- orthorhombic ordered Mg<sub>2.5</sub>Cd<sub>2.5</sub>Y (Pmmm), m/n superlattice, m = 1, n = 1: vdW-DF2 density of states within about 0.4 eV of the Fermi level 0.536 states/eV per atom
- tetragonal ordered Ba<sub>0.5</sub>Sr<sub>0.5</sub>MgSi (P4mm): LDA density of states within about 0.4 eV of the Fermi level 0.185 states/eV per atom
- Al2NbVO8 (F-43m), 1 + 1 superlattice: PET-MAD-S 1.6 (machine-learned potential) bulk modulus 193 GPa
- monoclinic ordered K<sub>0.5</sub>Na<sub>0.5</sub>InAs (Cm), m/n superlattice, m = 1, n = 1: PBE0 theoretical band gap 1.3 eV
- zircon-type BiVO<sub>4</sub>: HSE06 energy of formation -2.0 eV/atom
- rhombohedral Ti<sub>2</sub>Ta<sub>2</sub>Ru<sub>2</sub>Co<sub>3</sub>Ni<sub>3</sub> (R3m), m/n superlattice, m = 1, n = 1: PBEsol theoretical band gap 0.0 eV
- trigonal Fe<sub>2</sub>In (P-3m1): PBEsol+SOC net moment 1.6 μB/atom
- tetragonal Ni<sub>2</sub>B (I4/mcm): r2SCAN-L (remark: doubtful: it includes the strain energy of another functional's geometry) energy of formation -0.3 eV/atom; vs expt.: formation enthalpy -63.8 kJ/mol, or -0.22 eV/atom (tetragonal, 298 K)
- tetragonal Ta<sub>2</sub>Ti<sub>2</sub>WRu<sub>3</sub> (P4/mmm), m/n superlattice, m = 4, n = 4: r2SCAN+SOC volume 15 Å³/atom
- cubic K<sub>2</sub>InCuCl<sub>6</sub> (Fm-3m): HSE06 theoretical band gap 1.2 eV
- rhombohedral Cs<sub>2</sub>LuScTe<sub>4</sub> (R-3m), m/n superlattice, m = 2, n = 2: r2SCAN+D3(BJ) mean electron mass 0.76 m_e
- Sb2SSe2, sheet: HSE06+D3 electron affinity 4.7 eV
- trigonal Sr<sub>2</sub>Ag<sub>2</sub>AsBi (P3m1): HSE06 (remark: doubtful: it includes the strain energy of another functional's geometry) energy of formation -0.8 eV/atom
- MoNi3Cu2Pd2 (Pm), 2 + 2 superlattice: PBEsol theoretical band gap 0.0 eV
- tetragonal Nb<sub>2</sub>CrIr (P4/mmm): r2SCAN theoretical band gap 0.0 eV
- Ta2RhAuCo2Cd2 (P-4m2), 1 + 1 superlattice: PBEsol density of states within about 0.4 eV of the Fermi level 0.642 states/eV per atom, spin polarisation near the Fermi level -2.07 %, largest spin moment on one atom 0.913 μB
- monoclinic MgZnSbN<sub>3</sub> (Cm), m/n superlattice, m = 1, n = 1: TASK hole mass (harmonic mean over directions) 0.591 m_e
- chalcopyrite AgInS<sub>2</sub> (I-42d): HSE06 volume 25 Å³/atom; vs expt.: volume 24.16 Å³/atom (diffraction)
- orthorhombic Ti<sub>3</sub>Te (Cmcm): PET-OMAD-S (machine-learned potential) energy of formation -0.4 eV/atom
- tetragonal BaMgCoGa<sub>2</sub> (P4/mmm): r2SCAN elastic constant C33 145.1 GPa, elastic constant C44 29.84 GPa, Poisson's ratio (Hill average) 0.215, longitudinal speed of sound in a polycrystal 4.675 km/s, transverse speed of sound in a polycrystal 2.818 km/s, elastic Debye temperature 333.3 K
- cubic VCo<sub>3</sub> (Pm-3m): PBEsol density of states within about 0.4 eV of the Fermi level 1.011 states/eV per atom
- trigonal TiCo<sub>2</sub>AsP (P3m1), m/n superlattice, m = 3, n = 3: r2SCAN energy of formation -0.6 eV/atom
- Hf2Zn (I4/mmm): r2SCAN density 11.97 g/cm³, mean distance to the nearest neighbour 2.894 Å, lattice constant a 3.238 Å, lattice constant c 11.18 Å, mean distance from Zn to its 14 nearest neighbours 3.125 Å; vs expt.: a = 3.25, c = 11.21 Å (MoSi2 type)
- trigonal ordered Mg<sub>0.5</sub>Zn<sub>1.5</sub>CoSn<sub>0.5</sub>Si<sub>0.5</sub> (P3m1), m/n superlattice, m = 2, n = 2: MACE-MPA-0 (machine-learned potential) volume 15 Å³/atom
- tetragonal ordered Ba<sub>0.5</sub>Sr<sub>0.5</sub>Mg<sub>2</sub>CuIn (P4mm), m/n superlattice, m = 2, n = 2: PBEsol energy of formation -0.2 eV/atom
- InGa3PNAs2 (Pmm2), 1 + 1 superlattice: PET-OMat-S (machine-learned potential) transverse speed of sound in a polycrystal 2.331 km/s, elastic Debye temperature 283.0 K
- A15 Nb<sub>3</sub>Sn: PET-OMat-S (machine-learned potential) energy of formation -0.2 eV/atom; vs expt.: NbSn0.3333 (alloy, Pm-3n): formation enthalpy -21.59 kJ/mol (298 K, Knudsen effusion mass spectrometry at high temperature)
- tetragonal Cu<sub>2</sub>PdAuSn<sub>2</sub> (I4mm), m/n superlattice, m = 1, n = 1: HSE03+SOC theoretical band gap 0.0 eV
- trigonal Ba<sub>2</sub>H<sub>2</sub>O<sub>2</sub>BrCl (P3m1), m/n superlattice, m = 1, n = 1: PBEsol+D3(BJ) (remark: doubtful) hole mass (harmonic mean over directions) 4.272 m_e
- tetragonal KAu<sub>2</sub>P (I-42d): PBEsol energy of formation -0.3 eV/atom
- Ag2SnAsSe2S2 (P1), 1 + 1 superlattice: HSE06 density of states within about 0.4 eV of the Fermi level 0.317 states/eV per atom
- Sc<sub>2</sub>Se<sub>3</sub>, nanosheet: rev-vdW-DF2 ionization energy 6.4 eV